| formula | space group | system | functional | remark | result | measured |
|---|---|---|---|---|---|---|
| BaMnWO₆ | No. 149 | - | DFT-PBEsol | - | bulk modulus 102 GPa | - |
| murdochite-type Mg₆MnO₈ | - | neutral oxygen interstitial, 30-atom supercell, referenced to the pure elements | r²SCAN+rVV10 | doubtful: it includes the strain energy of another functional's geometry | formation energy 2.33 eV | - |
| Ta3W5 | R32 | - | DFT-PBEsol | - | calculated band gap 0.00 eV | - |
| In₄Al₂P₃As₃ | No. 25 | sulfur incorporated on the phosphorus sublattice (site 2 of 3), on 1 of 6 sublattice sites | DFT-PBEsol | - | calculated widest gap near the Fermi level 0.429 eV; calculated gap between filled and empty levels 0.000 eV | - |
| YHOSe(110) slab | No. 11 | t_film = 12.5 Å | DFT-PBEsol | - | surface energy 0.95 J/m2 | - |
| Sr₃IrN₃(0001) slab | No. 176 | t_film = 7.9 Å | DFT-r2SCAN | - | density of states within about 0.2 eV of the Fermi level 0.768 states/eV per atom | - |
| HMnCl₃ | No. 2 | ultrathin sheet, layer count 1 | PBEsol+DMFT | not the ground state | largest lasting moment of a d shell in the paramagnet 4.869 μB; largest instantaneous moment of a d shell 4.882 μB | - |
| YHf₄Co₅ | No. 123 | - | MACE-MPA-0 (machine-learned potential) | - | shear modulus (Hill average) 50.82 GPa; Young's modulus (Hill average) 134.2 GPa; elastic constant C11 207.2 GPa; elastic constant C12 91.85 GPa; elastic constant C13 79.38 GPa; elastic constant C33 203.8 GPa | - |
| Cu₂AlBS₄(100) slab | No. 82 | t_film = 7.6 Å | MS1 | - | electron affinity 4.14 eV | - |
| Sr₂AuGe₃ | No. 69 | zinc incorporated on the gold sublattice, on 1 of 4 sublattice sites | PET-OMAD-S (machine-learned potential) | - | substitution energy 0.82 eV | - |
| Sn2InSbTe5 | P21 | - | r²SCAN+rVV10 | - | volume 33.2 Å³/atom | - |
| Pt₂Ni₃Al₅(110) slab | No. 123 | t_film = 8.3 Å | BLYP | - | density of states within about 0.2 eV of the Fermi level 0.444 states/eV per atom | - |
| LaAu3As2 | P-1 | (010) surface, 14.1 Å film | HSEsol | doubtful | work function 4.45 eV | - |
| α-NiMoO₄ | - | - | TASK | - | largest spin moment on one atom 1.692 μB | ordered moment 1.62 μB (for Ni, 1.5 K, neutron powder diffraction) |
| 2H-SnS2 | P-3m1 | Mn substituting for Sn, 1 in 9 | DFT-HSE06 | - | calculated widest gap near the Fermi level 1.485 eV; calculated gap between filled and empty levels 1.485 eV; net spin moment of the cell 3 μB; largest spin moment on one atom 3.533 μB | undoped SnS2 (P-3m1): band gap 2.2 eV (298 K, direct) |
| LaInO₃ | No. 11 | neutral oxygen vacancy (site 3 of 3), 30-atom supercell, referenced to the pure elements | DFT-PBEsol | - | formation energy 3.77 eV | - |